Calculated properties

Calculations on perovskite calcium ferrate(IV) in No. 62 with DFT-r2SCAN (remark: the magnetic order is undecided) yield a largest atomic moment of 3.34 μB, a magnetisation of 0.86 T, a size of the spin polarisation at Fermi level of 3 % and a lead of parallel spins over the best other order of 1 meV per magnetic atom. Experimentally, it has an ordered moment of 3.5 μB (for Fe, the larger of two Fe moments, in a spiral model, at 15 K, by neutron diffraction, on a powder). Calculations on CdMn3O4 in I-42m with r2SCAN+U yield an energy of formation of -1.77 eV per atom. Calculations on Hf₅Tl in No. 189 with DFT-r2SCAN yield a calculated band gap of 0.00 eV. With r2SCAN+rVV10, we obtain for Cd₂AsBr₂ in No. 14 a density of 5.58 g/cm³, an energy above competing phases of 11 meV/atom and a cohesive energy of 2.42 eV/atom.